Computed values

We ran revPBE on C2GaTa (space group P63mc) and found that its V/N is 14.1 Å³/atom.
We ran PBEsol on c-zirconia and found that its V/N is 10.8 Å³/atom. Experiment gives it a volume of 10.99 Å³/atom (diffraction).
When In8P7As (space group R3) is calculated with GFN1-xTB (tight binding), the V/N is 23.8 Å³/atom.
We ran GFN1-xTB (tight binding) on As2Ga3P (space group P63mc) and found that its V/N is 23.5 Å³/atom.
When InAlSb2 (space group F-43m) is calculated with PBEsol, the V/N is 31.9 Å³/atom.
When Ba2O6TaTi (space group P4/mmm) is calculated with PBEsol, the V/N is 13.2 Å³/atom.
We ran PBEsol on RuCoNiAl6 (space group P-3m1) (-1% biaxial strain in the (0001) plane) and found that its V/N is 15.2 Å³/atom.
We ran PBEsol on B2Br8LiNa (space group Amm2) and found that its V/N is 31.5 Å³/atom.
We ran PET-OMAD-S (machine-learned potential) on Hf2ZrGeSi2N8 (space group C2) (-1% uniaxial strain along [010]) and found that its V/N is 11.9 Å³/atom.
We ran PBEsol on HfZrO4 (HZO) (space group P-4m2) (+0.8% uniaxial strain along [001]) and found that its V/N is 11.0 Å³/atom.
We ran PBEsol on AlGaN2 (space group P3m1) (+1.5% biaxial strain in the (0001) plane) and found that its V/N is 11.2 Å³/atom.
When ZnSiN2 (zinc silicon nitride) (space group R3m) (+1.2% biaxial strain in the (0001) plane) is calculated with PET-OMat-S+D3(BJ) (machine-learned potential), the V/N is 10.7 Å³/atom.